Computed values

formula, space group, system, expt., theory, remark, result
honeycomb lithium iridate, -, -, "ordered moment 0.4 μB (for Ir, 5.9 K, neutron powder diffraction)", r2SCANh, -, site-resolved spin magnetic moment of Ir 0.00 μB
alpha-cobaltous iodide, P-3m1, -, "a = 3.96, c = 6.65 Å (CdI2 type)", HSE06+D3, D3 may have made this false, lattice constant a 3.989 angstrom; c 6.443 angstrom
alpha-quartz germanium(IV) oxide, -, -, "volume 13.54 Å³/atom (298 K, diffraction)", PBE+D3, -, V/N 13.7 Å3/atom
orthorhombic CuSe₃Br, Pmna, -, -, LDA, -, shear modulus of a randomly oriented polycrystal 14.7 GPa; E (polycrystalline average) 37.5 GPa; orientation-averaged Poisson's ratio 0.271; single-crystal elastic constant C11 85.3 GPa; single-crystal elastic constant C12 13.8 GPa; single-crystal elastic constant C13 27.7 GPa
monoclinic lanthanum dititanate, -, -, -, revPBE, "of the electrons alone, at long wavelengths", refractive index n 2.31; birefringence Δn 0.139
rock-salt rubidium bromide, Fm-3m, -, "RbBr (Fm-3m): highest zone-centre phonon 88 cm⁻¹ (film, far-infrared transmission)", PBE, without LO-TO splitting, highest Γ-point phonon frequency 76 cm-1
Zr₂InC MAX phase, P6₃/mmc, -, bulk modulus 127 GPa (MAX phase), r2SCANh, -, incompressibility 130 GPa
pyrite-type ruthenia, -, -, -, PBE, -, magnetic moment per atom 0.00 μ_B/atom
tetragonal Tl₆SI₄, P4/mnc, -, band gap 2.04 eV (direct), HSEsol, -, calculated Eg (direct) 1.93 eV
scheelite-type barium molybdate(VI), I4₁/a, -, -, r2SCANh, the highest polar mode's, zone-center TO phonon frequency 826 cm-1
K3Nb2AsSe11, Cc, on the r2SCAN+rVV10 structure, -, G0W0 from r2SCAN, -, calculated bandgap energy 2.27 eV
Fe2P-type Pt₂Ge, -, -, -, r2SCAN, -, V/N 15.5 Å3/atom
marcasite-type osmium diantimonide, -, r2SCAN-optimized structure, band gap 0.2 eV, G0W0 from PBE, -, calculated bandgap energy 0.56 eV
2H-molybdenum(IV) selenide, P6₃/mmc, at the r2SCAN+rVV10 geometry, band gap 1.11 eV, B3LYP, it relaxed far from the starting structure, calculated bandgap energy 1.84 eV
K2ZnSn2Se6, P4/ncc, -, K2ZnSn2Se6 (tetragonal): band gap 1.71 eV, B3LYP, -, calculated bandgap energy 2.78 eV
jadarite (NaLiHSiB₃O₈), -, -, -, optB88-vdW, -, incompressibility 59 GPa
monoclinic GaBr₃ (gallium bromide), P2₁/c, -, GaBr3 (phase not stated): formation enthalpy -386.6 kJ/mol (298 K), r2SCAN, -, enthalpy of formation -0.94 eV atom⁻¹
monazite-type lead(II) chromate, -, -, "bulk modulus 57 GPa (powder, 295 K, X-ray diffraction in a diamond cell)", "PET-MAD, Reuss's bound at 300 K, on a structure that the potential relaxed and DFT didn't", -, incompressibility 38 GPa
Pb7Bi4Se13, C2/m, on the r2SCAN+rVV10 structure, band gap 0.29 eV (monoclinic), G0W0 from r2SCAN, -, calculated bandgap energy 0.98 eV
orthorhombic CsGdHgSe₃, Cmcm, at the r2SCAN+rVV10 geometry, "band gap 2.54 eV (orthorhombic, single crystal, (010) face)", LAK, -, calculated bandgap energy 2.10 eV
orthorhombic NiSO₄ (nickelous sulfate), Cmcm, -, volume 10.68 Å³/atom (diffraction), vdW-DF-cx, -, V/N 10.5 Å3/atom
titanite-type CaSi2O5, C2/c, -, "bulk modulus 178.2 GPa (titanite A2/a, isothermal, A2/a phase stable above about 0.2 GPa, K' fixed at 4, high-pressure X-ray diffraction)", HSE06, -, incompressibility 179 GPa
T′-Nd2CuO4, I4/mmm, -, -, r2SCAN+rVV10, in its own antiferromagnetic order; 4f moments left out, magnetic moment per atom 0.00 μ_B/atom
ZrSiS, P4/nmm, -, "highest zone-centre phonon 347 cm⁻¹ (tetragonal PbFCl-type, single crystal, 300 K, Raman spectroscopy)", HSEsol, without LO-TO splitting, highest Γ-point phonon frequency 355 cm-1
2-manganese tetraphosphide, P-1, -, -, B3LYP, -, site-resolved spin magnetic moment of Mn 0.00 μB
hexagonal Ba₄Ge₃S₉Cl₂, P6₃, -, -, vdW-DF3-opt2, -, enthalpy of formation -1.49 eV atom⁻¹
BeAlSiO4(OH), P21/c, -, volume 8.67 Å³/atom (diffraction), AM05, -, V/N 8.8 Å3/atom
CePO4, P21/c, -, -, LDA, -, single-crystal elastic constant C33 213 GPa; single-crystal elastic constant C44 50.5 GPa; single-crystal elastic constant C66 43.8 GPa
theta-triiron carbide, -, -, -, HSEsol, -, site-resolved spin magnetic moment of Fe 2.81 μB
orthorhombic Tl₃PS₄ (thallium tetrathiophosphate), Pnma, -, "band gap 2.2 eV (from P K emission and absorption edges, error 0.3 eV, X-ray emission and absorption)", HSE06, -, calculated bandgap energy 3.06 eV
rock-salt LaN, Fm-3m, -, volume 18.62 Å³/atom (diffraction), PBE, -, V/N 18.7 Å3/atom
trigonal Ba₃Bi₂TeO₉, P-3c1, -, volume 16.41 Å³/atom (diffraction), optB88-vdW, -, V/N 16.7 Å3/atom